CeFe4As12 (space group Im-3) / r²SCAN / average volume per atom: 17 Å³ per atom
LuTc2Si2 (space group I4/mmm) / r²SCAN / average volume per atom: 17 Å³ per atom
NaCdAs (space group Pnma) / r2SCAN+rVV10 / average volume per atom: 22 Å³ per atom; vs measured: volume = 22.71 Å³/atom (diffraction)
half-Heusler DyPdBi / r²SCAN / average volume per atom: 25 Å³ per atom
ICl (space group Aem2) / r2SCAN+D4 / average volume per atom: 35 Å³ per atom; vs measured: ICl (P21/c): volume = 35.72 Å³/atom (diffraction)
K2O2 (space group Cmce) / r²SCAN / average volume per atom: 19 Å³ per atom; vs measured: volume = 19.10 Å³/atom (diffraction)
RhIr2PtAl4 (space group P4/mmm) / r²SCAN / average volume per atom: 14 Å³ per atom
perovskite NaSbO3 (space group Pnma) / r²SCAN / average volume per atom: 11 Å³ per atom; vs measured: volume = 11.21 Å³/atom (diffraction)
Tl2NiMnO6 (space group R-3) / r2SCAN+U / average volume per atom: 11 Å³ per atom
PtUO4 (space group C2/m) / r2SCAN+D4 / average volume per atom: 15 Å³ per atom
KRuHgAs (space group P4/nmm) / r²SCAN / average volume per atom: 26 Å³ per atom
GaAlSb2 (space group P-4m2) / HSE / average volume per atom: 29 Å³ per atom